{"formula": "BeCdSi2As4", "sg": "I-4", "xc": "r²SCAN", "enthalpy of formation [eV atom⁻¹]": -0.21}
{"formula": "strontium thallium gallium phosphide (Sr2TlGa3P4)", "sg": "#8", "xc": "r²SCAN", "remark": "doubtful: the gap is so narrow that the bands may be inverted", "average electron effective mass [m_e]": 0.10}
{"formula": "TaWCN", "sg": "#6", "xc": "MACE-MPA-0 (machine-learned potential)", "bulk elastic modulus [GPa]": 357}
{"formula": "rock-salt indium arsenide", "case": "-1.5% uniaxial strain parallel to [110]", "xc": "OFR2", "V/N [Å3/atom]": 22.4, "experimental value": "unstrained InAs (F-43m): volume = 27.79 Å³/atom (diffraction)"}
{"formula": "Ta2CuPdAl2 intermetallic", "sg": "#12", "xc": "PBEsol+DMFT", "highest long-lived on-site d-electron moment in the paramagnetic (PM) phase [μ_B]": 0.025, "largest unscreened (instantaneous) d-shell local moment [μ_B]": 0.782, "quasiparticle mass enhancement": 1.006}
{"formula": "Hf3CN2", "sg": "#164", "xc": "GGA-PBEsol", "V/N [Å3/atom]": 11.7}
{"formula": "Zr2Cu3 intermetallic", "sg": "#129", "xc": "r²SCAN", "V/N [Å3/atom]": 16.1}
{"formula": "indium aluminum phosphide (In3AlP4)", "sg": "#25", "xc": "PET-OMAD-S (machine-learned potential)", "V/N [Å3/atom]": 24.0}
{"formula": "Cd4SSeTe2", "sg": "#8", "xc": "HSE", "remark": "without LO-TO splitting", "highest optical phonon frequency at Γ [cm⁻¹]": 257}
{"formula": "potassium tellurite", "sg": "#9", "xc": "vdW-DF3-opt2", "calculated min. direct gap [eV]": 3.376}
{"formula": "gallium aluminum nitride (Ga3AlN4)", "sg": "#121", "xc": "CHGNet 0.3.0 (machine-learned potential)", "remark": "without LO-TO splitting", "highest optical phonon frequency at Γ [cm⁻¹]": 614}
{"formula": "1T-platinum diselenide", "sg": "#164", "xc": "r²SCAN+rVV10", "density of states within about 0.4 eV of the Fermi energy [states/eV per atom]": 0.185, "highest Γ-point phonon frequency of the simulation cell [cm⁻¹]": 227.8}
{"formula": "BaSr5Si2O10", "sg": "#42", "case": "-3.6% biaxial strain parallel to (001)", "xc": "r²SCAN", "static dielectric constant ε_0": 16.3}
{"formula": "CoCu2In intermetallic", "sg": "#123", "xc": "DFT-LDA", "calculated energy gap [eV]": 0.00}
{"formula": "BaAg2Si2", "sg": "I4/mmm", "case": "+1% biaxial strain in the (110) plane", "xc": "HSE", "V/N [Å3/atom]": 22.1}
{"formula": "cadmium platinum silicide (CdPt2Si2)", "sg": "#12", "case": "same cell size and shape as MgPt2Si2", "xc": "HSE", "calculated energy gap [eV]": 0.00}
{"formula": "lead silicide (PbSi5)", "sg": "#12", "xc": "GGA-PBEsol", "Voigt–Reuss–Hill shear modulus [GPa]": 44.01, "Young's modulus (Voigt–Reuss–Hill average) [GPa]": 110.4, "polycrystalline Poisson's ratio ν (Hill average)": 0.254, "longitudinal acoustic velocity (polycrystalline average) [km s⁻¹]": 5.614, "transverse sound velocity v_t of the polycrystalline aggregate [km s⁻¹]": 3.223, "Debye temperature (elastic) [K]": 376.4}
{"formula": "InAl2P2As", "sg": "Cm", "xc": "GGA-PBEsol", "calculated energy gap [eV]": 1.41}
{"formula": "Na3As-type sodium antimonide", "xc": "GGA-PBEsol", "Voigt–Reuss–Hill shear modulus [GPa]": 13.06, "Young's modulus (Voigt–Reuss–Hill average) [GPa]": 32.46, "c11 [GPa]": 44.43, "c12 [GPa]": 15.66, "c13 [GPa]": 4.80}
{"formula": "Sr2Zr3O8", "sg": "C2/m", "xc": "GGA-PBEsol", "static dielectric constant ε_0": 16.5}
{"formula": "Cu2BrI", "sg": "#101", "xc": "rVV10", "average electron effective mass [m_e]": 0.44}
{"formula": "Ba2SrB2O6", "sg": "#166", "xc": "rSCAN", "remark": "doubtful: it includes the strain energy of another functional's geometry", "enthalpy of formation [eV atom⁻¹]": -3.03}
{"formula": "zinc bismuth phosphide (ZnBiP)", "sg": "#24", "xc": "HSE", "calculated energy gap [eV]": 0.00}
{"formula": "zinc-blende BP", "sg": "F-43m", "case": "-1.6% uniaxial strain along [001]", "xc": "r²SCAN+rVV10", "V/N [Å3/atom]": 11.5, "experimental value": "unstrained BP (F-43m): volume = 11.68 Å³/atom (diffraction)"}